[GGA-PBEsol] monoclinic K2Na2H4Se3S [No. 8] (remark: doubtful: it includes the strain energy of another functional's geometry): ΔEf = -0.64 eV atom⁻¹
[HSE06@PBE] monoclinic ZrO2 [P21/c], (010) surface, 5.2 Å film: calculated minimum direct energy gap = 3.655 eV [experiment: bulk ZrO2 (monoclinic, P21/c): smallest direct gap = 5.3 eV (electron energy loss spectroscopy)]